{"compound": "rock-salt ZnO", "space_group": "Fm-3m", "lab value": "bulk modulus 202.5 GPa (powder, 300 K, high-pressure X-ray diffraction)", "method": "DFT-LDA", "remark": "doubtful", "bulk modulus [GPa]": 208}
{"compound": "Cu (copper)", "space_group": "Fm-3m", "lab value": "bulk modulus 138 GPa (fcc)", "method": "DFT-LDA", "remark": "doubtful", "bulk modulus [GPa]": 199}
{"compound": "GaP", "space_group": "P-6m2", "lab value": "GaP (cubic, F-43m): bulk modulus 89 GPa", "method": "GGA-PBE", "bulk modulus [GPa]": 69}
{"compound": "MgCd4O5", "space_group": "R3m", "method": "MACE-MPA-0 (machine-learned potential)", "bulk modulus [GPa]": 92}